crystal & space group & case & experiment & method & result \\
\hline
hcp Hf & P63/mmc & - & - & GGA-PBE & N(E) within ~0.2 eV of E$_{F}$ 0.791 states/eV per atom; average band velocity magnitude at E$_{F}$ 3.989 10⁵ m/s \\
tetragonal ordered Mg$_{0.5}$Hg$_{0.5}$S & P$\bar{4}$m2, no. 115 & - & - & r2SCAN+D4 & ΔE$_{f}$ -0.97 eV/atom \\
tetragonal PbSnSTe & P4/mmm, no. 123 & at a pressure of 3 GPa & - & revTPSS & V/N 28.0 A^3/atom \\
B-Nb2O5 & C2/c & - & a = 12.73 Å (crystal structure determination, on the paper's own axes), density = 5.29 g/cm³ (B, X-ray) & GGA-PBE & lattice constant a 12.83 Å; b 4.936 Å; unit cell dimension c 5.639 Å; crystal density 5.091 g/cc; β (conventional cell) 103.8 degrees \\